DFT results

formula, space group, theory, remark, result, expt.
C5H11F4N2P, P-1, HSE06 hybrid DFT, -, computed minimum direct band gap 5.01 eV; computed band gap including spin-orbit coupling 5.01 eV, -
MgCo2V2O8, C2/m, HSE06 hybrid DFT, -, computed minimum direct band gap 3.73 eV, -
Ba4Bi2S, C2/m, HSE06 hybrid DFT, -, computed minimum direct band gap 0.87 eV; computed band gap including spin-orbit coupling 0.44 eV; computed spin-orbit-corrected direct band-gap energy 0.44 eV, -
C8H9BrOS, P-1, HSE06 hybrid DFT, -, computed minimum direct band gap 4.41 eV; computed band gap including spin-orbit coupling 4.29 eV, -
Co2Mn3S8, C2/m, HSE06 hybrid DFT, -, computed minimum direct band gap 1.22 eV, -
RbLiFe2I8, P-3, HSE06 hybrid DFT, -, computed minimum direct band gap 2.25 eV; computed band gap including spin-orbit coupling 2.06 eV, -
OsSbS, P21/c, HSE06 hybrid DFT, -, computed minimum direct band gap 2.04 eV; computed band gap including spin-orbit coupling 1.81 eV; computed spin-orbit-corrected direct band-gap energy 1.92 eV, "band gap 1.2 eV (thermal gap, from data above 700 K, resistivity vs temperature), band gap 1.2 eV (powder, 300 K, handbook value)"
V(SO4)F3, Pbcn, HSE06 hybrid DFT, -, computed minimum direct band gap 2.02 eV; computed band gap including spin-orbit coupling 1.97 eV, -
Th(SO4)(TeO3), P21/c, HSE06 hybrid DFT, -, computed minimum direct band gap 5.90 eV; computed band gap including spin-orbit coupling 5.82 eV; computed spin-orbit-corrected direct band-gap energy 5.82 eV, -
CuC3N3H4Cl, P-1, HSE06 hybrid DFT, -, computed minimum direct band gap 3.84 eV; computed band gap including spin-orbit coupling 3.76 eV, -
WZ InP, -, HSE06 hybrid DFT, -, computed minimum direct band gap 1.48 eV; computed band gap including spin-orbit coupling 1.46 eV, "InP (P63mc): band gap 1.42 eV (nanostructure, 300 K, photoluminescence)"
Ho2ZrS5, Pnma, HSE06 hybrid DFT, 4f levels left out, computed minimum direct band gap 2.04 eV, -
Ba2RhRuO6, C2/m, HSE06 hybrid DFT, -, computed minimum direct band gap 1.55 eV, -
tetragonal LiInO2, -, HSE06 hybrid DFT, -, computed minimum direct band gap 4.11 eV; computed band gap including spin-orbit coupling 3.39 eV, "optical gap 4.0 eV (from a Tauc plot, at an unstated temperature, by diffuse reflectance, on a powder)"
CaYAuTe3, Cmcm, HSE06 hybrid DFT, -, computed minimum direct band gap 1.31 eV; computed band gap including spin-orbit coupling 0.96 eV; computed spin-orbit-corrected direct band-gap energy 1.10 eV, -
Li2Ni(CO3)2, P21/c, HSE06 hybrid DFT, -, computed minimum direct band gap 5.97 eV, -
LuNbO4, C2/m, HSE06 hybrid DFT, -, computed minimum direct band gap 5.35 eV; computed band gap including spin-orbit coupling 4.90 eV; computed spin-orbit-corrected direct band-gap energy 5.31 eV, -
Rb3Pm2TmSe6, C2/m, r2SCAN+rVV10, 4f levels left out, computed minimum direct band gap 2.62 eV, -
NaTlB2Br8, R-3, HSE06 hybrid DFT, -, computed minimum direct band gap 5.58 eV; computed band gap including spin-orbit coupling 4.90 eV; computed spin-orbit-corrected direct band-gap energy 4.94 eV, -
weberite-type Sm3TaO7, C2221, GW (G₀W₀@r2SCAN), 4f levels left out, computed minimum direct band gap 5.99 eV; VBM quasiparticle weight Z 0.77; CBM quasiparticle weight Z 0.81; computed band gap including spin-orbit coupling 5.62 eV; computed spin-orbit-corrected direct band-gap energy 5.87 eV, -
Y7FeCl12, R-3, r2SCAN+rVV10, -, computed minimum direct band gap 0.26 eV, -
Cs2Li2FeO4, P-1, HSE06 hybrid DFT, -, computed minimum direct band gap 2.53 eV, -
Cs4PtAs2, R-3m, HSE06 hybrid DFT, -, computed minimum direct band gap 1.02 eV, -
PbGd2F8, C2/m, HSE06 hybrid DFT, -, computed minimum direct band gap 7.38 eV; computed band gap including spin-orbit coupling 6.56 eV, -